DFT results

[DFT (r2SCAN)] Zn3Rh2Ba in Cmcm, no. 63: atomic volume = 19 Å^3/atom
[DFT (r2SCAN)] MoK2O4 in Fd-3m, no. 227: atomic volume = 17 Å^3/atom [experiment: MoK2O4 (C2/m): volume 18.21 Å³/atom (diffraction)]
[DFT (r2SCAN)] SnHg2CuPd4 in P4/mmm, no. 123: shear elastic modulus = 33 GPa, E-modulus = 92 GPa
[PBEsol+DMFT at 600 K with a fixed double counting] Ni2TeI in P4mm, no. 99, double counting: fixed, kelvin: 600: relative DMFT spectral weight of the magnetic ions at the poorer gap edge (taken as 0 for no gap or a gap set by a wide band) = 0.0 %
[DFT (r2SCAN)] OsO2 in Fm-3m, no. 225: atomic volume = 9 Å^3/atom [experiment: OsO2 (P42/mnm): volume 10.75 Å³/atom (diffraction)]
[r2SCAN+U+rVV10] MnO(OH)2 in Cm: maximum local magnetic moment = 2.55 μB, magnetization = 0.00 T, magnetic energy difference ΔE = E_other − EFM (lowest-energy other order) = -2 meV per magnetic atom
[the learned potential PET-MAD, at its own relaxed structure and not DFT's] AuTlBi in I4/mmm: MLIP equilibrium volume V0 = 28.75 Å^3/atom, formation energy after relaxation with a machine-learned potential only = 0.023 eV per atom, distance to the convex hull for the structure optimised solely with a machine-learnt potential = 80 meV per atom
[hybrid DFT (HSE06)] CuNa4F6 in P-1, no. 2: atomic volume = 14 Å^3/atom